magnesium zinc selenide MgZn2Se3 (Imm2) by r²SCAN → ΔEf -1.0 eV per atom
GeSn6C (P3m1), (0001) plane strained biaxially by +2.4% by PET-MAD-S 1.6 (machine-learned potential) → energy difference ΔE with respect to the unstrained lattice 7.827 meV/atom, average in-plane stress (σxx + σyy)/2 (tensile > 0) 1.800 GPa
Al3GaBSb5 (R3m) by r²SCAN → ΔEf 0.0 eV per atom
Zr3S2Se2Te2 (P3m1) by DFT-LDA → ΔEf -1.3 eV per atom
tungsten aluminum gallium carbide W6Al2GaC3 (Cm) by r²SCAN → ΔEf 0.0 eV per atom
ordered In0.2Al0.8P (R3m), at the lattice parameters of InGa4P5 by HSE → theoretical band gap 1.8 eV
SnTiSe2Te2 (P2/m) by optB88-vdW → lowest Γ-point phonon frequency excluding acoustic modes (imaginary reported as negative) 35.55 cm^-1
intermetallic SrAg3AlGa (P63/mmc) by SCAN+rVV10 → mean atomic volume 20 A^3/atom
lithium indium aluminum telluride Li2InAlTe4 (I-4) by PET-MAD-S 1.6+D3(BJ) (machine-learned potential) → ΔEf -0.8 eV per atom
AuBr3 (gold(III) bromide) (P-1), 1.5 GPa by vdW-DF3-opt1 → mean atomic volume 27 A^3/atom [observed: AuBr3 (P21/c) at ambient pressure: volume = 30.66 Å³/atom (diffraction)]
ICl3 (iodine trichloride) (P-1), 2 GPa by HSE06+D3 (remark: without LO-TO splitting) → highest-frequency Γ mode without LO–TO splitting 368 cm^-1
TiAg2Sb (P4/mmm), on the lattice of TiCu2Sb by r²SCAN → resistivity ρ at 300 K 11 micro-ohm cm
HgTe (F-43m) by BEEF-vdW → mean atomic volume 38 A^3/atom [observed: volume = 33.70 Å³/atom (diffraction)]
intermetallic MgZrRuRh (P4mm) by rSCAN → near-Fermi-level density of states (DOS, window half-width ≈ 0.2 eV) 0.402 states/eV per atom, Fermi-surface average of vF 5.701 10⁵ m/s
gallium selenide Ga2Se5 (I4/m) by r2SCAN+D3(BJ)-ATM → static dielectric constant ε0 24
Rh2YB2C (I4/mmm) by r²SCAN → ρab (phonon-limited, 300 K) 17.09 micro-ohm cm, phonon-induced electrical resistivity in the c direction at 300 K 21.46 micro-ohm cm, EPC constant λ 0.392, electron mean free path at 300 K 8.168 nm
intermetallic Fe3Ir4Ga (P4/mmm) by GGA-PBEsol → polycrystalline transverse sound velocity 2.195 km s⁻¹, θD from elastic constants 310.7 K
Cr4Te3Se5 (R3) by SevenNet-0 (machine-learned potential) → ΔEf -0.3 eV per atom
intermetallic LaPd4Au (Cmmm), at the lattice parameters of LaPd4Cu by optB88-vdW → near-Fermi-level density of states (DOS, window half-width ≈ 0.2 eV) 0.505 states/eV per atom
Sc3Ru2Cu (Cmmm) by r²SCAN → mean atomic volume 16 A^3/atom
intermetallic BaSrAuAg (F-43m) by WC (remark: without LO-TO splitting) → highest-frequency Γ mode without LO–TO splitting 119 cm^-1
CaO3 (Aea2) by DFT-LDA → mean atomic volume 11 A^3/atom
RuMgSi2O6 (C2/m) by MACE-MPA-0 (machine-learned potential) (remark: without LO-TO splitting) → highest-frequency Γ mode without LO–TO splitting 959 cm^-1
Sr2TeBr2 (P-3m1) by optB88-vdW → theoretical band gap 2.9 eV